When wurtzite CdSe (+1% [1-100] uniaxial strain) is calculated with BEEF-vdW, the theoretical band gap is 0.52 eV. In experiments on CdSe (P63mc), the band gap is 1.75 eV (n-type).
When BaSrCa<sub>2</sub>Sb<sub>2</sub>O in I4mm (ε<sub>biax</sub> = -3.6% in the (001) plane) is calculated with HSE06 hybrid DFT, the theoretical band gap is 1.08 eV.
We ran PBE0 on CdBeZn2O4 in I-42m and found that its theoretical band gap is 3.42 eV.
When MgTe in P42/mnm (at 2 GPa) is calculated with B1WC, the theoretical band gap is 3.47 eV. Experimentally, MgTe (F-43m) at ambient pressure has a band gap of 3.6 eV.
We ran TASK on HfTiSi<sub>2</sub>S<sub>8</sub> in I-4m2 (-2.25% strain along [100], no Poisson relaxation) and found that its theoretical band gap is 1.45 eV.
When Pd4InGaAl4 in C2/m, no. 12 is calculated with GGA-PBEsol, the theoretical band gap is 0.00 eV.
When Rb2SCl6 in Fm-3m is calculated with DD-PBE0, the theoretical band gap is 3.79 eV.
We ran HSE06 hybrid DFT on LuInOSe2 in P4/nmm (on the lattice of LaInOSe2) and found that its theoretical band gap is 1.46 eV.
When Ti<sub>3</sub>Cu<sub>2</sub> in I4/mmm (under 8 GPa) is calculated with r2SCAN meta-GGA, the theoretical band gap is 0.00 eV.
When CsRbIn2Br6 in Cm is calculated with HSE06 hybrid DFT, the theoretical band gap is 3.64 eV.
When BaLaS<sub>2</sub>F in P4/nmm ((100)-plane biaxial strain: +1%, cell clamped out of plane) is calculated with HSE06 hybrid DFT, the theoretical band gap is 1.36 eV.
We ran GGA-PBEsol on YSF in P-6m2 (at the lattice parameters of YSeF) and found that its theoretical band gap is 1.75 eV.